Simulation summary

[GW (G0W0@PBEsol)] ordered Zr0.5Ti0.5O2 (space group I-4m2), -3% strain applied along the [001] axis: calculated direct band gap = 4.087 eV [experiment: unstrained Zr0.5Ti0.5O2 (alloy, Pbcn): band gap 3.65 eV (diffuse reflectance at room temperature)]
[GGA-PBE] SnSi5Ge6 (space group Cm): calculated direct band gap = 0.300 eV
[HSE] ordered Bi2Se1.5Te1.5 (space group Pm), +1% isotropic strain within the (001) plane: calculated direct band gap = 1.107 eV
[HSE06@PBE] KP3Sn3 (space group Pnma), -3.6% strain applied along the [010] axis: calculated direct band gap = 1.896 eV